Simulation summary

formula	space group	case	expt.	theory	remark	volume [Å³/atom]
In2PAs	Pm	-	-	r2SCAN	-	27.1
trigonal BeCdHgSe3	P3m1	under biaxial strain of -1% in the (0001) plane	-	HSE06	-	24.7
monoclinic SnZrSSe3	P21/m	-	-	r²SCAN+D3(BJ)	-	25.3
SrPtS2O	Cmcm	-	-	PET-OMat-S (machine-learned potential)	-	20.1
orthorhombic Ag9Cu	Pmmm	-	-	PBEsol	-	16.2
trigonal CaPb2Nb3O9	P-3m1	-	-	PBEsol	-	13.0
orthorhombic ordered TlCuS0.5Te0.5	Amm2	-	-	r2SCAN	-	27.9
cubic YNiSb	F-43m	under biaxial strain of -0.8% in the (001) plane	unstrained YNiSb (F-43m): volume = 20.96 Å³/atom (diffraction)	SCAN	-	20.5
orthorhombic Ga5AlN6	Pmm2	-	-	GFN1-xTB (tight binding)	-	12.8
hexagonal xenon (Xe)	P63/mmc	external pressure of 6 GPa	-	PBEsol+D3(BJ)	-	35.9
MgCd3O4	P-4m2	-	-	MACE-MPA-0 (machine-learned potential)	-	15.7
Mg4Zr4Pd7Pt	Cm	-	-	r2SCAN	-	17.9
rhombohedral PAt3	R-3	under biaxial strain of +0.75% in the (0001) plane	-	HSE06+D3(BJ)	-	37.1
Ta8Co3NiAl12	R-3m	-	-	EAM (force field)	doubtful: it relaxed to a cell whose proportions differ from the given one's by over 8%	16.0
rhombohedral C3H12AlN	R3m	-	-	rVV10	doubtful: two programs disagree under rVV10	9.2
tetragonal SmCo2P2	I4/mmm	+1.6% [001] uniaxial strain	-	SevenNet-0 (machine-learned potential)	-	14.5
orthorhombic ordered Cs0.5K0.5NaTe	Pmma	-	-	r2SCAN	-	38.1
CuIn6Sb2	P-62m	P-62m order with 50% unlike pairs	-	PET-OMAD-S (machine-learned potential)	-	24.6
tetragonal CdInAlSe4	I-4	-	-	HSE06	-	28.2
B2 CoFe	-	under biaxial strain of +1.5% in the (110) plane	unstrained CoFe (Pm-3m): volume = 11.66 Å³/atom (diffraction)	r2SCAN	-	11.7
tetragonal Au5NiP	P4/mmm	-	-	vdW-DF3-opt1	-	16.7
tetragonal CuInSb	I4mm	-	-	PBEsol	-	20.7
MnPtNiAl	F-43m	at 4 GPa	-	PBEsol	-	12.8
orthorhombic TiZr2C2	Immm	-	-	SevenNet-0 (machine-learned potential)	-	14.7
tetragonal strontium tungsten oxide (SrWO4)	I41/amd	-	-	LAK	-	17.1
Nb2MoWSe8	Pm	+1% biaxial strain in the (001) plane	-	GFN1-xTB (tight binding)	doubtful: it relaxed to a cell whose proportions differ from the given one's by over 8%	18.6
monoclinic NiFe2Se4	C2/m	-	-	PET-OMat-S (machine-learned potential)	-	16.6
orthorhombic Y7Ni2TeSe	Imm2	-1% [001] uniaxial strain	-	HSE06	-	25.5
orthorhombic Ba3NiRu2Ir3As6	F222	-	-	HSE06	-	21.1
In2BiS4	Imma	+1.5% uniaxial strain along [010]	-	r2SCAN	-	26.0
rhombohedral BaCdSn2O6	R32	-	-	HSE06	-	13.2
cubic CuAg7	Fm-3m	under biaxial strain of +2% in the (100) plane	-	EAM (force field)	-	16.8